First-principles data

The (110) face of zinc-blende indium monophosphide (F$\bar{4}$3m) (16.9 Å thick) was studied in GGA-PBE, where its conduction band minimum below the vacuum level equals 4.3 eV. In experiments on it, the electron affinity is 4.4 eV ((110) face, derived from the photoelectric threshold). The (11-20) surface of Pb4SnSe4Te (R3m) (8.7 Å film) was studied in GGA-PBEsol, where its conduction band minimum below the vacuum level equals 3.8 eV.